Calculated properties

formula  symmetry  case  lab value  theory  remark  result
Rb2MnS2  Ibam  Cu_Mn, on 1 of 6 sublattice sites  -  GGA-PBE  not the ground state  substitution energy 0.8 eV
Pb2SnSe3 (100) surface  I4/mmm  film thickness 6.4 Å  -  MACE-MPA-0 (machine-learned potential)  -  surface energy 0.4 J/m2
KLi3PbO4  P-1  -  a = 6.972, b = 5.925, c = 5.931 Å (X-ray diffraction, on the paper's own axes)  r²SCAN  -  lattice constant a 5.917 Å; lattice constant b 5.934 Å; lattice constant c 6.945 Å; density 4.970 g/cm³; mean distance to the nearest neighbour 2.043 Å; mean distance from K to its nearest neighbour 2.616 Å
clausthalite (PbSe)  -  (001)-oriented surface, film thickness 15.4 Å  -  r²SCAN  -  ionization energy 4.5 eV
Nb3VN4 (11-20) surface  P-6m2  film thickness 5.8 Å  -  SevenNet-l3i5 (machine-learned potential)  -  surface energy 1.6 J/m2
CdZnSeTe (11-20) surface  R3m  film thickness 8.8 Å  -  GGA-PBE  -  electron affinity 4.1 eV
Nb2AsP (010) surface  Imm2  film thickness 6.9 Å  -  r²SCAN  -  work function 4.7 eV
SnPtS4  C2/m  2D form, layer count 3  -  PBE0@PBE  -  calculated band gap 2.4 eV
rock-salt KCl  Fm-3m  (001) surface, 9.4 Å film  bulk KCl (NaCl structure, Fm-3m): band gap = 8.5 eV (approximate value)  GGA-PBEsol  -  calculated band gap 5.0 eV
InS  Pnnm  (010) surface, 21.4 Å film  -  GGA-PBE  -  surface energy 0.8 J/m2
Bi2Sb2SeTe5  -  neutral Se_Te (next to 1 Bi and 2 Sb) in a sheet, 20-site supercell  -  r²SCAN  doubtful  ionization energy 5.5 eV
LuInO3  R-3  (0001) surface, 9.8 Å film  -  GGA-PBEsol  -  surface energy 1.7 J/m2